Simulation summary

Y2ScN3 (Immm, no. 71) / PBEsol / volume 13.3 Å³/atom
MgLu2GeO6 (R3, no. 146), -2.4% equibiaxial strain in (0001) / r2SCAN / volume 10.8 Å³/atom
ScHfZr2 (Cmmm, no. 65) / PBEsol / volume 22.1 Å³/atom
Ti6RuAlC4 (P-6m2, no. 187) / PET-MAD-S 1.6 (machine-learned potential) / volume 12.3 Å³/atom
CdGe2O2Br2 (C2/m, no. 12) / LDA / volume 19.4 Å³/atom
B2 MnPd, +2% equibiaxial strain in (110) / HISS (remark: not the ground state) / volume 16.1 Å³/atom [measured: unstrained MnPd (Pm-3m): volume = 15.63 Å³/atom (diffraction)]
AlNi (R-3m, no. 166) / r2SCAN / volume 12.2 Å³/atom [measured: AlNi (Pm-3m): volume = 11.96 Å³/atom (diffraction)]
IrO2 (P42/mnm), -1% uniaxial strain along [110] / mBEEF / volume 10.5 Å³/atom [measured: unstrained IrO2 (P42/mnm): volume = 10.68 Å³/atom (diffraction)]
rutile SnO2 (P42/mnm) / BEEF-vdW / volume 12.7 Å³/atom [measured: volume = 11.92 Å³/atom (diffraction)]
3R-MoS2 (R3m), at 1 GPa / GFN1-xTB (tight binding) (remark: doubtful: it relaxed to a cell whose proportions differ from the given one's by over 8%) / volume 17.5 Å³/atom [measured: MoS2 (R3m) at ambient pressure: volume = 17.73 Å³/atom (diffraction)]
Cs2K2TiTe4 (C222, no. 21) / r2SCAN / volume 56.3 Å³/atom
DyHBr2 (P63/mmc, no. 194) / HSE06+D3(BJ) / volume 20.9 Å³/atom
K2LuAlO4 (P2/m, no. 10) / MACE-MPA-0+D3(BJ) (machine-learned potential) / volume 13.3 Å³/atom
CaWF6 (Fm-3m) / rSCAN / volume 18.7 Å³/atom
MgScCu4 (F-43m), +2% uniaxial strain along [111] / r2SCAN / volume 14.5 Å³/atom
MgSe2 (C2/m, no. 12) / r2SCAN (remark: doubtful: it relaxed to a cell whose proportions differ from the given one's by over 8%) / volume 24.7 Å³/atom
Zr6PtAl2 (P-62m) / r2SCAN / volume 21.0 Å³/atom
ZrNbSb (I4/mmm, no. 139), +2% equibiaxial strain in (100) / OFR2 / volume 21.0 Å³/atom
TaCo2P2 (P-3m1) / HSE06 / volume 12.7 Å³/atom
MnNi7 (Fm-3m, no. 225), -0.75% equibiaxial strain in (001) / MACE-MPA-0 (machine-learned potential) / volume 11.1 Å³/atom
Pb2AlTaO6 (Fm-3m), at 4.5 GPa / GAM / volume 12.3 Å³/atom
CsAgBr2 (P4/mmm, no. 123) / PET-OMAD-S (machine-learned potential) / volume 35.3 Å³/atom [measured: CsAgBr2 (Cmcm): volume = 33.86 Å³/atom (diffraction)]
CaNi4O8 (R-3m, no. 166), -0.5% [0001] uniaxial strain / PBEsol / volume 11.7 Å³/atom
Mg6S2Te3Se (P1, no. 1) / SevenNet-l3i5+D3(BJ) (machine-learned potential) / volume 27.6 Å³/atom